Calculated properties

Compound	Symmetry	Case	Method	Remark	Result	measured
TiMoAl6	P4/mmm	under biaxial strain of -3.6% in the (001) plane	PET-OMAD-S (machine-learned potential)	-	atomic volume 14.2 Å3/atom	-
Na2Au	I4/mcm	-	MACE-MPA-0 (machine-learned potential)	-	atomic volume 26.0 Å3/atom	volume 25.31 Å³/atom (diffraction)
CaMgMnO4	Fmm2	-	PBEsol	-	ρ_calc 4.071 g/cm³; nearest-neighbor distance averaged over all atoms 1.920 Å; lattice parameter along the a axis 5.138 Å; cell parameter along the b axis 5.138 Å; cell length c 11.33 Å; Mg-site bond distance averaged over the first neighbor shell 2.013 Å	-
SnSiO4	P-421m	-	PBEsol	-	theoretical smallest valence-to-conduction band gap at the same k-point 1.680 eV	-
K6TaNbSe16	C2	under biaxial strain of +1% in the (001) plane	SevenNet-0 (machine-learned potential)	-	atomic volume 32.0 Å3/atom	-
Sn3S2Se	P-3m1	-	r2SCAN	-	ρ_calc 5.439 g/cm³; nearest-neighbor distance averaged over all atoms 2.927 Å; lattice parameter along the a axis 4.159 Å; cell length c 10.18 Å; mean distance between the tin site and the 6 closest atoms 2.940 Å	-
Ta2Nb2Mo2C3	C2/m	-	PBEsol	-	atomic volume 13.2 Å3/atom	-
Cs2Ni2Cl3I3	Cm	no spin	r2SCAN	doubtful: it includes the strain energy of another functional's geometry	E − E(FM start) 1120 meV per Ni atom	-
spinel Lu2CdSe4	-	under biaxial strain of +1.5% in the (110) plane	PET-OMat-S (machine-learned potential)	-	atomic volume 28.6 Å3/atom	-
NbSiC2	P3m1	-	PBE	-	formation energy per atom 0.03 eV per atom	-
wurtzite aluminum nitride	P63mc	uniaxial strain ε = -1% along [0001]	MEAM (force field)	-	total energy per atom referenced to zero strain 0.772 meV per atom; applied uniaxial stress (σ > 0 for tension) -2.330 GPa	-
sodium bifluoride	R-3m	uniaxial strain ε = -1.2% along [0001]	PBE+D3(BJ)	doubtful	lowest zone-center optical phonon frequency (negative if imaginary) 159.8 cm⁻¹	-
Au3Ag2Sn	C2/m	-	PBEsol	-	atomic volume 17.9 Å3/atom	-
cubic perovskite calcium titanate	-	-	GW (G₀W₀@PBEsol)	-	theoretical E_gap 3.50 eV	CaTiO3 (Pnma): band gap 3.4 eV (n-type)
MnCo	Pm-3m	-	PBE	-	bulk modulus B0 196 GPa	-
TiZr3O8	I4/mmm	at 4 GPa	HSE06	-	theoretical E_gap 3.37 eV	-
CaGa2As2	R-3m	-	PBEsol	-	theoretical E_gap 0.00 eV	-
lead titanate	Amm2	-	GLLB-SC	-	theoretical E_gap 3.32 eV	-
TiRuIrAl	P4mm	under biaxial strain of +1.2% in the (110) plane	MACE-MPA-0 (machine-learned potential)	-	lowest zone-center optical phonon frequency (negative if imaginary) 120.5 cm⁻¹	-
Cd4SSe2Te	Pmm2	uniaxial strain ε = -1% along [010]	optB88-vdW	-	atomic volume 30.1 Å3/atom	-
FePtPd2	Fm-3m	8 GPa	PBEsol	-	net magnetization 0.94 μB/atom	-
RbYS2	R-3m	-	RPBE	-	electron band mass 0.63 m₀	-
BiScAl2O6	P21/c	-	PBE0+D3(BJ)	-	theoretical E_gap 3.68 eV	-
α-Sn	Fd-3m	+1.6% uniaxial strain along [001]	PBEsol	-	ρ_calc 5.654 g/cm³; nearest-neighbor distance averaged over all atoms 2.830 Å; minimum distance from Sn to its nearest neighbors 2.830 Å; longest Sn–neighbour distance in the first coordination sphere 2.830 Å; avg. transverse strain εT -0.530 %	unstrained Sn (gray, Fd-3m): density 5.76 g/cm³
Ni8GeSi7	Pm	under biaxial strain of -1% in the (100) plane	MACE-MPA-0 (machine-learned potential)	-	total energy per atom referenced to zero strain 1.926 meV per atom; ⟨σ∥⟩ (tension positive) -2.552 GPa	-
Hf2ZrNbO8	P-4m2	uniaxially strained by +1.5% along [110], zero transverse strain	PBE	-	total energy per atom referenced to zero strain 3.169 meV per atom; applied uniaxial stress (σ > 0 for tension) 6.401 GPa	-
YTaCu2Si4	P4mm	under biaxial strain of +1.6% in the (110) plane	PBEsol	-	theoretical E_gap 0.00 eV	-
YCd4SbO4	P4/mmm	-	PET-OMat-S (machine-learned potential)	-	atomic volume 18.5 Å3/atom	-
Hf5NbN6	C2/m	uniaxial strain ε = -2% along [100]	MACE-MPA-0 (machine-learned potential)	-	total energy per atom referenced to zero strain 4.857 meV per atom; applied uniaxial stress (σ > 0 for tension) -6.828 GPa	-
potassium iron(II) fluoride	I4/mcm	-	MACE-MPA-0 (machine-learned potential)	-	atomic volume 15.0 Å3/atom	KFeF3 (Pm-3m): volume 13.98 Å³/atom (diffraction)
ZnPbS2	P4mm	-	r2SCAN	-	N(E) within ~0.2 eV of EF 0.077 states/eV per atom	-
CdMgGe2O6	R3	-	MACE-MPA-0 (machine-learned potential)	-	bulk modulus B0 157 GPa	-